DFT results

Compound, Space group, Functional, Remark, Result, experimental value
ordered CdInAl0.5Ga0.5O4, C2/m, SevenNet-0 (machine-learned potential), -, Hill-averaged shear modulus G_H 47.29 GPa; aggregate Young's modulus Y (VRH) 127.6 GPa; maximum zone-centre vibrational frequency of the computational cell 615.1 cm-1; ΔE_mix vs. Imma CdInGaO4 and Imma CdInAlO4 0.289 meV per atom, -
zincblende indium(III) arsenide, F-43m, optB88-vdW, doubtful, Hill-averaged shear modulus G_H 17.12 GPa; aggregate Young's modulus Y (VRH) 45.90 GPa; second-order elastic constant C11 63.97 GPa; second-order elastic constant C12 40.08 GPa; second-order elastic constant C44 21.78 GPa; Hill-averaged Poisson ratio 0.341, "shear modulus 28 GPa, Young's modulus 76 GPa (polycrystal), C11 83.3 GPa (single crystal, 300 K), C12 45.26 GPa, C44 39.59 GPa (zinc blende, 300 K), Poisson's ratio 0.3"
ordered CsAg2Cl2I0.5Br0.5, Pm, GGA-PBEsol, -, Hill-averaged shear modulus G_H 4.05 GPa; aggregate Young's modulus Y (VRH) 10.65 GPa; maximum zone-centre vibrational frequency of the computational cell 220.8 cm-1; ΔE_mix vs. P21/m CsAg2Cl2I and P21/m CsAg2Cl2Br 0.888 meV per atom; Hill-averaged Poisson ratio 0.316; longitudinal wave speed c_L in a polycrystal 1.795 km s⁻¹, -
Ni2PtFe3, C2/m, PET-OMat-S (machine-learned potential), -, Hill-averaged shear modulus G_H 71.65 GPa; aggregate Young's modulus Y (VRH) 187.5 GPa; maximum zone-centre vibrational frequency of the computational cell 261.6 cm-1; ΔE_mix vs. R-3m NiFe and R-3m PtFe -23.75 meV per atom; Hill-averaged Poisson ratio 0.308; longitudinal wave speed c_L in a polycrystal 4.872 km s⁻¹, -
ordered Al0.25Ga0.75P0.25As0.5Sb0.25, Cm, GFN1-xTB (tight binding), -, Hill-averaged shear modulus G_H 28.49 GPa; aggregate Young's modulus Y (VRH) 73.95 GPa; maximum zone-centre vibrational frequency of the computational cell 347.4 cm-1; ΔE_mix vs. Cm Ga4PAs2Sb and Cm Al4PAs2Sb -21.98 meV per atom, -
MgZn4O5, R3m, GGA-PBE, -, Hill-averaged shear modulus G_H 42.11 GPa; aggregate Young's modulus Y (VRH) 113.7 GPa; second-order elastic constant C11 201.3 GPa; second-order elastic constant C12 97.01 GPa, -
TiGe2O6, C2, DFT-LDA, -, Hill-averaged shear modulus G_H 15.56 GPa; aggregate Young's modulus Y (VRH) 39.27 GPa; maximum zone-centre vibrational frequency of the computational cell 948.9 cm-1; ΔE_mix vs. P3221 GeO2 and P3221 TiO2 -6.264 meV per atom; Hill-averaged Poisson ratio 0.262; longitudinal wave speed c_L in a polycrystal 3.557 km s⁻¹, -
Br6 Mg1 Sn2, P-31m, PET-MAD-S 1.6+D3(BJ) (machine-learned potential), -, Hill-averaged shear modulus G_H 12.09 GPa; aggregate Young's modulus Y (VRH) 32.30 GPa; second-order elastic constant C11 44.94 GPa; second-order elastic constant C12 25.00 GPa; second-order elastic constant C13 27.63 GPa; second-order elastic constant C33 45.02 GPa, -
c-elemental silicon, -, GGA-PBEsol, -, Hill-averaged shear modulus G_H 61.61 GPa; aggregate Young's modulus Y (VRH) 151.6 GPa; second-order elastic constant C11 156.4 GPa; second-order elastic constant C12 62.42 GPa; second-order elastic constant C44 73.84 GPa; Hill-averaged Poisson ratio 0.231, "shear modulus 66.6 GPa (isotropic aggregate from single-crystal elastic constants), Young's modulus 179 GPa (diamond cubic, 298 K), C11 165.7 GPa (single crystal, 298 K, adiabatic), C12 64 GPa (cubic, single crystal, 298 K), C44 80 GPa (cubic), Poisson's ratio 0.28 (diamond cubic, 300 K, (100) orientation)"
Y6Tl2SiC, Fm-3m, PET-MAD-S 1.6 (machine-learned potential), -, Hill-averaged shear modulus G_H 43.48 GPa; aggregate Young's modulus Y (VRH) 107.9 GPa; maximum zone-centre vibrational frequency of the computational cell 472.9 cm-1; Hill-averaged Poisson ratio 0.240; longitudinal wave speed c_L in a polycrystal 4.575 km s⁻¹; isotropic aggregate V_S 2.675 km s⁻¹, -
Ga1 In1 Te4 Zn1, I-4, SevenNet-l3i5 (machine-learned potential), -, Hill-averaged shear modulus G_H 15.18 GPa; aggregate Young's modulus Y (VRH) 38.53 GPa; second-order elastic constant C11 42.14 GPa; second-order elastic constant C12 23.66 GPa; second-order elastic constant C13 20.34 GPa; second-order elastic constant C33 38.04 GPa, -
Cd1 Hg1 S6 Zn4, Pm, Stillinger-Weber (force field), -, Hill-averaged shear modulus G_H 31.62 GPa; aggregate Young's modulus Y (VRH) 84.09 GPa; maximum zone-centre vibrational frequency of the computational cell 460.4 cm-1; ΔE_mix vs. Pm Cd5HgS6 and Pm Zn5HgS6 7.392 meV per atom; Hill-averaged Poisson ratio 0.330; longitudinal wave speed c_L in a polycrystal 5.021 km s⁻¹, -
Co1 Fe1 Ni2, Pmmm, EAM (force field), -, Hill-averaged shear modulus G_H 64.45 GPa; aggregate Young's modulus Y (VRH) 170.8 GPa; Hill-averaged Poisson ratio 0.325; longitudinal wave speed c_L in a polycrystal 5.353 km s⁻¹; isotropic aggregate V_S 2.726 km s⁻¹; elastic Debye temperature θ_D 407.6 K, -
Ag2Ti3TeP6O24, R3, MACE-MPA-0 (machine-learned potential), -, Hill-averaged shear modulus G_H 40.06 GPa; aggregate Young's modulus Y (VRH) 103.2 GPa; second-order elastic constant C11 133.2 GPa; second-order elastic constant C12 46.01 GPa; second-order elastic constant C13 60.11 GPa; second-order elastic constant C33 131.8 GPa, -
Ag1 Co1 Cu2, P4/mmm, PET-OMat-S (machine-learned potential), -, Hill-averaged shear modulus G_H 45.50 GPa; aggregate Young's modulus Y (VRH) 122.5 GPa; second-order elastic constant C11 216.1 GPa; second-order elastic constant C12 78.55 GPa; second-order elastic constant C13 113.4 GPa; second-order elastic constant C33 152.2 GPa, -
Ag6 Cu1 Li1 O4, I222, MACE-MPA-0 (machine-learned potential), -, Hill-averaged shear modulus G_H 19.33 GPa; aggregate Young's modulus Y (VRH) 53.48 GPa; maximum zone-centre vibrational frequency of the computational cell 460.6 cm-1; Hill-averaged Poisson ratio 0.384; longitudinal wave speed c_L in a polycrystal 3.734 km s⁻¹; isotropic aggregate V_S 1.623 km s⁻¹, -
Pd1 S1 Se1, Pca2_1, GGA-PBEsol, doubtful, Hill-averaged shear modulus G_H 23.50 GPa; aggregate Young's modulus Y (VRH) 60.24 GPa; Hill-averaged Poisson ratio 0.282; longitudinal wave speed c_L in a polycrystal 3.553 km s⁻¹; isotropic aggregate V_S 1.958 km s⁻¹; elastic Debye temperature θ_D 240.8 K, -
HfSnGe2Si2N8, P1, PET-OMAD-S (machine-learned potential), -, Hill-averaged shear modulus G_H 80.22 GPa; aggregate Young's modulus Y (VRH) 205.5 GPa; maximum zone-centre vibrational frequency of the computational cell 907.9 cm-1; ΔE_mix vs. Cc SnGeSiN4 and Cc HfGeSiN4 14.42 meV per atom; Hill-averaged Poisson ratio 0.281; longitudinal wave speed c_L in a polycrystal 6.509 km s⁻¹, -
Cd6SeSTe4, P3, Stillinger-Weber (force field), -, Hill-averaged shear modulus G_H 23.63 GPa; aggregate Young's modulus Y (VRH) 60.65 GPa; maximum zone-centre vibrational frequency of the computational cell 334.1 cm-1; ΔE_mix vs. P31m Cd3SeTe2 and P31m Cd3STe2 -0.457 meV per atom; Hill-averaged Poisson ratio 0.283; longitudinal wave speed c_L in a polycrystal 3.688 km s⁻¹, -
Pb3 S1 Se4 Sn2, R3m, MACE-MPA-0 (machine-learned potential), -, Hill-averaged shear modulus G_H 20.63 GPa; aggregate Young's modulus Y (VRH) 53.76 GPa; second-order elastic constant C11 72.04 GPa; second-order elastic constant C12 28.24 GPa; second-order elastic constant C13 36.94 GPa; second-order elastic constant C33 60.98 GPa, -
spinel cadmium indium oxide, Fd-3m, MACE-MPA-0+D3(BJ) (machine-learned potential), -, Hill-averaged shear modulus G_H 43.85 GPa; aggregate Young's modulus Y (VRH) 118.5 GPa; second-order elastic constant C11 169.4 GPa; second-order elastic constant C12 115.1 GPa; second-order elastic constant C44 60.46 GPa, -
Al1 As5 In5 P1, Pmm2, GGA-PBEsol, -, Hill-averaged shear modulus G_H 28.73 GPa; aggregate Young's modulus Y (VRH) 74.12 GPa; maximum zone-centre vibrational frequency of the computational cell 358.0 cm-1; ΔE_mix vs. Pmm2 In5AlP6 and Pmm2 In5AlAs6 2.623 meV per atom; Hill-averaged Poisson ratio 0.290; empirical Vickers hardness estimate 4.338 GPa, -
Ga3Al2P2As3, Imm2, GGA-PBE, -, Hill-averaged shear modulus G_H 43.86 GPa; aggregate Young's modulus Y (VRH) 108.7 GPa; Hill-averaged Poisson ratio 0.238; empirical Vickers hardness estimate 6.623 GPa, -
As1 In3 P2, I4/mmm, PET-MAD-S 1.6 (machine-learned potential), -, Hill-averaged shear modulus G_H 41.30 GPa; aggregate Young's modulus Y (VRH) 104.1 GPa; second-order elastic constant C11 124.0 GPa; second-order elastic constant C12 57.83 GPa; second-order elastic constant C13 34.30 GPa; second-order elastic constant C33 150.3 GPa, -
Sc2AlIn3N6, C2/m, PET-MAD-S 1.6 (machine-learned potential), -, Hill-averaged shear modulus G_H 121.2 GPa; aggregate Young's modulus Y (VRH) 304.3 GPa; Hill-averaged Poisson ratio 0.255; longitudinal wave speed c_L in a polycrystal 7.469 km s⁻¹; isotropic aggregate V_S 4.282 km s⁻¹; elastic Debye temperature θ_D 629.0 K, -
ordered Ga0.5Al0.5As0.5P0.5, I2_12_12_1, GFN1-xTB (tight binding), -, Hill-averaged shear modulus G_H 33.93 GPa; aggregate Young's modulus Y (VRH) 86.80 GPa; ΔE_mix vs. P-4m2 GaAlAs2 and P-4m2 GaAlP2 -26.94 meV per atom; Hill-averaged Poisson ratio 0.279; empirical Vickers hardness estimate 5.124 GPa; longitudinal wave speed c_L in a polycrystal 5.405 km s⁻¹, -
Ti3PtSi4, Pm, PET-MAD-S 1.6 (machine-learned potential), -, Hill-averaged shear modulus G_H 34.19 GPa; aggregate Young's modulus Y (VRH) 93.91 GPa, -
ordered ZnSe0.2Te0.8, Imm2, Stillinger-Weber (force field), -, Hill-averaged shear modulus G_H 24.60 GPa; aggregate Young's modulus Y (VRH) 65.09 GPa; Hill-averaged Poisson ratio 0.323; longitudinal wave speed c_L in a polycrystal 4.102 km s⁻¹; isotropic aggregate V_S 2.097 km s⁻¹; elastic Debye temperature θ_D 232.6 K, -
Ag1 Li2 Nb1 S4, P-42m, PET-MAD-S 1.6+D3(BJ) (machine-learned potential), -, Hill-averaged shear modulus G_H 9.41 GPa; aggregate Young's modulus Y (VRH) 23.76 GPa; maximum zone-centre vibrational frequency of the computational cell 469.6 cm-1; Hill-averaged Poisson ratio 0.263; longitudinal wave speed c_L in a polycrystal 3.319 km s⁻¹; isotropic aggregate V_S 1.882 km s⁻¹, -
In2Ga2AlP5, Cm, PET-OMat-S (machine-learned potential), -, Hill-averaged shear modulus G_H 39.93 GPa; aggregate Young's modulus Y (VRH) 100.5 GPa; Hill-averaged Poisson ratio 0.258; empirical Vickers hardness estimate 6.029 GPa; longitudinal wave speed c_L in a polycrystal 5.539 km s⁻¹; isotropic aggregate V_S 3.163 km s⁻¹, -
ordered Al0.75In0.25N, P-43m, GGA-PBEsol, -, Hill-averaged shear modulus G_H 95.91 GPa; aggregate Young's modulus Y (VRH) 244.8 GPa; ΔE_mix vs. F-43m AlN and F-43m InN 48.41 meV per atom; Hill-averaged Poisson ratio 0.276; empirical Vickers hardness estimate 14.48 GPa; longitudinal wave speed c_L in a polycrystal 8.293 km s⁻¹, -
ordered GaP0.25As0.5Sb0.25, P-42m, GGA-PBEsol, -, Hill-averaged shear modulus G_H 40.65 GPa; aggregate Young's modulus Y (VRH) 101.3 GPa; second-order elastic constant C11 105.2 GPa; second-order elastic constant C12 46.73 GPa; second-order elastic constant C13 47.58 GPa; second-order elastic constant C33 105.4 GPa, -